Simulation summary

Task: estimate the DFT-LDA result for Ge4Se3S (P-1, No. 2).
Answer: atomic volume 20.7 Å3/atom

Q: What does PET-OMat-S (machine-learned potential) give for TiV2NbO8 (Cmm2, No. 35)?
A: The atomic volume is 11.1 Å3/atom.

Task: estimate the PBE+D3(BJ) result for WMoS3Se (P3m1, No. 156) ((0001) biaxial strain, ε = -3%).
Answer: atomic volume 17.0 Å3/atom

Q: What does PET-OMat-S (machine-learned potential) give for HfWN2 (P3m1, No. 156)?
A: The atomic volume is 13.5 Å3/atom.

Task: estimate the GGA-PBEsol result for Zr3Ge3N8 (R3, No. 146).
Answer: atomic volume 12.5 Å3/atom

Q: What does GGA-PBEsol give for barium nickel vanadate (R-3, No. 148)?
A: The atomic volume is 12.2 Å3/atom.
When it is measured, the volume is 12.55 Å³/atom (diffraction).

Task: estimate the MACE-MPA-0 (machine-learned potential) result for TiCoAgAl (P4mm).
Answer: atomic volume 14.6 Å3/atom

Q: What does GGA-PBE give for GaInO3 (R-3c, No. 167)?
A: The atomic volume is 11.2 Å3/atom.
Experiment gives GaInO3 (P63/mmc) a volume of 11.42 Å³/atom (diffraction).

Q: What does GGA-PBEsol give for NaLiFe2F6 (Amm2, No. 38)?
A: The atomic volume is 10.7 Å3/atom.

Task: estimate the optB88-vdW result for Li2SrSnS4 (I-42m, No. 121) (external pressure of 2 GPa).
Answer: atomic volume 21.5 Å3/atom
Measurements on Li2SrSnS4 (I-42m) at ambient pressure find a volume of 21.94 Å³/atom (296 K, diffraction).

Task: estimate the GGA-PBE result for alpha-silicon nitride.
Answer: atomic volume 10.7 Å3/atom
Measurements on Si3N4 (P31c) find a volume of 10.49 Å³/atom (diffraction).

Q: What does WC give for body-centered cubic silver?
A: The atomic volume is 17.0 Å3/atom.
Measurements on Ag (Fm-3m) find a volume of 17.05 Å³/atom (293 K, diffraction).